formula & symmetry & method & atomic volume [A^3/atom] & experiment \\
\hline
cubic BaFeO3 & Pm-3m & HSE06 hybrid DFT & 12.2 & BaFeO3 (R3m): volume 13.08 Å³/atom (293 K, diffraction) \\